Computed values

MnSr2O4 (#139) (under uniaxial strain of +1% in the [110] direction) was studied in PET-OMat-S (machine-learned potential), where its average volume per atom equals 13.5 Å³ per atom. Experimentally, unstrained MnSr2O4 (I4/mmm) has a volume of 12.80 Å³/atom (diffraction).

K2ZrWCl6 (P-3m1) was studied in MACE-MPA-0 (machine-learned potential) (remark: doubtful: it relaxed to a cell whose proportions differ from the given one's by over 8%), where its average volume per atom equals 25.2 Å³ per atom.

AlInPAs (#160) was studied in MACE-MPA-0 (machine-learned potential), where its average volume per atom equals 24.7 Å³ per atom.

CsCl-type OsTi was studied in PBEsol, where its average volume per atom equals 14.3 Å³ per atom. In experiments on it, the volume is 14.47 Å³/atom (diffraction).

BiZrBaNaO6 (#216) (biaxially strained by -1.2% in the (001) plane) was studied in PBE, where its average volume per atom equals 14.5 Å³ per atom.

alpha-lanthanum(III) sulfide (biaxially strained by +0.5% in the (001) plane) was studied in LDA, where its average volume per atom equals 23.7 Å³ per atom. In the lab, unstrained La2S3 (Pnma) shows a volume of 25.78 Å³/atom (diffraction).

Within r2SCAN, wurtzite ZnS (P63mc) (started as wurtzite) is found to have an average volume per atom of 19.6 Å³ per atom. In the lab, it shows a volume of 19.81 Å³/atom (diffraction).

Within r2SCAN, SnGa4SiO10 (#38) is found to have an average volume per atom of 10.9 Å³ per atom.

Zn3Sn3As4 (#111) (pressure: 0.5 GPa) was studied in PET-OMat-S (machine-learned potential), where its average volume per atom equals 26.1 Å³ per atom.

Within LDA, HfTiO4 (I-4m2) is found to have an average volume per atom of 12.3 Å³ per atom.

InGa3Al2As6 (P3m1) (-0.5% biaxial strain in the (11-20) plane) was studied in GFN1-xTB (tight binding), where its average volume per atom equals 23.3 Å³ per atom.

ordered Mg0.375Zn0.625S (#6) (biaxially strained by -1% in the (100) plane) was studied in PET-OMAD-S (machine-learned potential), where its average volume per atom equals 20.2 Å³ per atom.

Within PET-OMat-S (machine-learned potential), ordered Hg0.75Zn0.25 (#221) is found to have an average volume per atom of 26.7 Å³ per atom.

Within PET-OMat-S (machine-learned potential), HgCd5Te6 (#156) is found to have an average volume per atom of 36.5 Å³ per atom.

Within PBEsol, ordered Sn0.5Si0.5O2 (#4) is found to have an average volume per atom of 14.7 Å³ per atom.

FeCdO2 (#123) was studied in PBEsol, where its average volume per atom equals 11.6 Å³ per atom.

Within PBE, Sn2ZnMgO6 (#146) (biaxially strained by +2% in the (11-20) plane) is found to have an average volume per atom of 12.1 Å³ per atom.

Within PBEsol, MoTiCSi (#160) is found to have an average volume per atom of 12.7 Å³ per atom.

Within PET-OMat-S (machine-learned potential), Co3Fe (#47) is found to have an average volume per atom of 11.1 Å³ per atom.

Nb2Al2Pb3BaO12 (#107) was studied in PBEsol, where its average volume per atom equals 12.3 Å³ per atom.

ReMoS3Se (P3m1) was studied in rev-vdW-DF2, where its average volume per atom equals 18.5 Å³ per atom.

Sn3CuAu2 (#12) (under uniaxial strain of -1% in the [010] direction) was studied in MACE-MPA-0 (machine-learned potential), where its average volume per atom equals 22.3 Å³ per atom.

Within r2SCAN, PdPt3GeSi3 (#6) (biaxially strained by +3% in the (100) plane) is found to have an average volume per atom of 15.9 Å³ per atom.

LiHNb2O6 (#146) was studied in PBEsol, where its average volume per atom equals 9.6 Å³ per atom.